First-principles data

Compound; Symmetry; Case; measured; Method; Remark; Result
BiPO4; #63; -; BiPO4 (P21/c): highest zone-centre phonon 1076 cm⁻¹ (FTIR of powder); PBEsol; without LO-TO splitting; top optical phonon 1027 cm⁻¹
chalcopyrite BeSiN2; -; at a pressure of 5 GPa; BeSiN2 (Pna21) at ambient pressure: volume 8.36 Å³/atom (diffraction); PBEsol; -; volume 8 Å³ per atom
L12 Ni3Ge; -; -; -; r²SCAN+rVV10; -; "density of states within about 0.2 eV of the Fermi level 0.576 states/eV per atom; mean Fermi velocity 1.529 10⁵ m/s"
Ga5In2N4As3; #8; -; -; HSE06; -; volume 17 Å³ per atom
Be5CaAs4; #164; -; -; PBEsol; -; lowest optical phonon at the zone centre (negative if imaginary) -125.2 cm⁻¹
SnSrNa2Br6; #146; using the Na2CaSnBr6 cell parameters; -; PBEsol; -; "lowest optical phonon at the zone centre (negative if imaginary) 39.10 cm⁻¹; mean electronic relative permittivity 3.732; long-wavelength refractive index (mean over directions) 1.932; birefringence (extraordinary less ordinary index) -0.007"
ZnHOF; #31; -; -; PBEsol; -; static permittivity 10
Rh3IrMn2Ta2; #69; -; -; PET-OMat-S (machine-learned potential); -; "shear modulus (Hill average) 111.0 GPa; Young's modulus (Hill average) 279.0 GPa; highest zone-centre vibration of the computed cell 254.8 cm⁻¹; energy of mixing from TaMnIr2 and TaMnRh2 in the P4/mmm structure -5.103 meV/atom; Poisson's ratio (Hill average) 0.256; longitudinal speed of sound in a polycrystal 4.954 km/s"